Task: estimate the DFT-r2SCAN result for La₄PdO₇ (#12).
Answer: magnetic moment 0.00 μB per atom

Q: What does DFT-r2SCAN give for Cr₂Ni₃B₆ (#38)?
A: The volume is 7.9 Å³ per atom.

Q: What does r2SCAN+U give for CaNi(SeO3)2 (C2/c)?
A: The density is 3.96 g/cm³.

Q: What does DFT-r2SCAN give for CoGa2S4 (I-4)?
A: The formation energy is -0.74 eV per atom.

Q: What does r2SCAN+rVV10 give for NiAl₂S₄ (#164)?
A: The volume is 19.3 Å³ per atom.

Q: What does DFT-r2SCAN give for aluminium phosphate (AlPO₄) (#13)?
A: The shear modulus is 189 GPa and the Young's modulus is 463 GPa.
When AlPO4 (berlinite, P3121) is measured, the shear modulus is 33 GPa (298 K, isotropic average, constant electric field).

Q: What does optB86b-vdW give for stannous oxide (SnO) (#29)?
A: The volume is 19.2 Å³ per atom.
Measurements on SnO (P4/nmm) find a volume of 17.46 Å³/atom (diffraction).

Q: What does DFT-r2SCAN give for NaBaGa₂Sn₂ (#194) (no spin)?
A: The density is 5.00 g/cm³, the cohesive energy is 2.97 eV/atom and the states at Fermi level is 0.19 per eV per atom.

Q: What does DFT-r2SCAN give for GdNi₃Sn₂ (#191)?
A: The formation energy is -0.31 eV per atom.

Q: What does r2SCAN+rVV10 give for AcSeBr (#14)?
A: The density is 6.05 g/cm³, the energy above competing phases is 30 meV/atom and the cohesive energy is 5.03 eV/atom.

Task: estimate the r2SCAN+rVV10 result for PdICl (#14).
Answer: density 5.38 g/cm³, energy above competing phases 26 meV/atom and cohesive energy 2.87 eV/atom

Task: estimate the DFT-r2SCAN result for the Re₅Os₃Pd₄(0001) surface (#156).
Answer: surface energy 1.48 J/m²

Task: estimate the DFT-r2SCAN result for MgMnS₂ (#58).
Answer: magnetic moment 0.00 μB per atom

Q: What does DFT-r2SCAN give for HfZrP (#186)?
A: The density is 8.04 g/cm³, the energy above competing phases is 299 meV/atom, the cohesive energy is 6.00 eV/atom and the states at Fermi level is 0.93 per eV per atom.

Q: What does DFT-r2SCAN give for Cs3Er2Sb3 (Pmmn)?
A: The density is 5.15 g/cm³.

Task: estimate the r2SCAN+rVV10 result for TlPbF₃ (#33).
Answer: magnetic moment 0.00 μB per atom

Q: What does DFT-r2SCAN give for Eu₂BiAs (#166)?
A: The magnetic moment is 0.00 μB per atom.

Task: estimate the r2SCAN+rVV10 result for Fr₄SnPo₂Se (#36).
Answer: density 5.87 g/cm³ and energy above competing phases 46 meV/atom

Task: estimate the DFT-PBE result for CsCuCl₅ (#15).
Answer: formation energy -0.83 eV per atom

Q: What does r2SCAN+rVV10 give for Na₃InCl₆ (#193)?
A: The density is 2.43 g/cm³ and the cohesive energy is 3.25 eV/atom.

Q: What does DFT-HSE06 give for cesium hexafluorophosphate (CsPF₆) (#194)?
A: The calculated least direct gap is 9.86 eV.

Task: estimate the DFT-r2SCAN result for MnPb₈O (#8).
Answer: magnetic moment 0.00 μB per atom

Task: estimate the DFT-r2SCAN result for W₉H₁₁ (#166).
Answer: bulk modulus 284 GPa

Q: What does DFT-HSE06 give for CuGa3P2Se2 (P-4m2)?
A: The calculated least direct gap is 1.57 eV.